First-principles data

## Ru₂Hf₂C₃ [C2/m], +0.75% strain applied along the [001] axis
PBEsol+DMFT results
theoretical band gap: 0.00 eV

## Cr₃Zn₃O₈ [R-3m], ↑↑ spin arrangement
r²SCAN results
theoretical band gap: 0.00 eV

## Pb₃S₂Te [P-3m1], ordered P3m1 structure with 33% unlike-atom pairs
B1WC results
theoretical band gap: 1.03 eV

## C₄H₈N₂O₄ [C2/m], [100], [010] shear strain component = +1.2%
HSE06+D3 results
theoretical band gap: 4.43 eV

## PtAgF₆ [R-3], +3% strain applied along the [1-100] axis
r²SCAN results
theoretical band gap: 0.00 eV

## LaYO₃ [Imma], ε_biax = -2% in the (100) plane
HSE results
theoretical band gap: 5.46 eV

## Hf₃Zr₃CoSb₂ [P-62m]
LDA results
theoretical band gap: 0.00 eV

## Au₂HgGeS₃Se [Cm]
HSE results
remark: doubtful: it relaxed to a cell whose proportions differ from the given one's by over 8%
theoretical band gap: 1.37 eV

## SnIrF₆ [R-3], using the PbIrF₆ cell parameters
HSE results
remark: doubtful
theoretical band gap: 0.44 eV

## Te₃As₄ [R-3m], -1.5% strain applied along the [0001] axis
rev-vdW-DF2 results
theoretical band gap: 0.00 eV

## Zn₂CdPb₄STe₆ [Cm]
HSE results
theoretical band gap: 1.29 eV

## SrSe [Pm-3m], on the lattice of BaSe
WC results
theoretical band gap: 1.34 eV
experiment: unstrained SrSe (Fm-3m): band gap 3.81 eV (single crystal, optical spectra)

## K₂PtCl₆ [P4/mnc]
LDA results
theoretical band gap: 1.65 eV

## PdAu₅Ni₄ [Cmmm]
HSE results
theoretical band gap: 0.00 eV

## Ba₂ZnSeO₆ [R-3m]
GGA-PBEsol results
theoretical band gap: 1.07 eV

## HfPd₆Ag [Cmmm], ordered P4/mmm structure
GGA-PBEsol results
remark: doubtful: it relaxed to a cell whose proportions differ from the given one's by over 8%
theoretical band gap: 0.00 eV